DFT results

## trigonal Pb2SnS2Te (P3m1, #156), (11-20) surface, 4.3 Å film
HSE03 results
calculated E_g: 1.8 eV

## PtSTe, sheet
DFT (PBEsol) results
calculated E_g: 0.8 eV

## Bi2AlRuO6 (R-3)
r2SCAN meta-GGA results
calculated E_g: 0.0 eV

## rock-salt CaO (Fm-3m)
HSE06@PBE results
calculated E_g: 5.6 eV
measured: band gap = 7.0 eV

## Al3GaSe4 (I-42m)
DFT-LDA results
calculated E_g: 0.0 eV

## InGaS2 (R3m), sheet, 3 layers
PBE+D3 results
calculated E_g: 1.2 eV

## orthorhombic BaSrHfTiO6 (Pmmm, #47)
RPBE results
calculated E_g: 2.4 eV

## Sb2Se3 (Pnma)
r2SCAN meta-GGA results
calculated E_g: 1.0 eV
measured: band gap = 1.2 eV (orthorhombic, 0 K, approximate)

## GaAl, (10-10) film, about 8 Å thick ({211} on the underlying cubic axes)
DFT (PBE) results
calculated E_g: 0.0 eV

## tetragonal Sn3GeO4 (I4mm, #107)
rVV10 results
calculated E_g: 0.6 eV

## monoclinic NbMnGe4 (C2/m, #12), (100) surface, 4.2 Å film
DFT (PBE) results
calculated E_g: 0.0 eV

## C (Fd-3m)
HSE06 hybrid DFT results
calculated E_g: 5.3 eV
measured: band gap = 5.47 eV (diamond II)

## monoclinic yttrium bromide (C2/m, #12), sheet, 3 layers
PBE+D3(BJ) results
calculated E_g: 3.8 eV

## GeBi2Te4 (R3m), sheet, 1 layer
rSCAN results
calculated E_g: 0.6 eV
measured: bulk GeBi2Te4 (R-3m): band gap = 0.2 eV

## monoclinic YScTa2O8 (P2, #3)
DFT (PBEsol) results
calculated E_g: 4.1 eV

## orthorhombic Ag2Co2AlGaO6 (Pmm2, #25)
r2SCAN meta-GGA results
remark: not the ground state
calculated E_g: 0.0 eV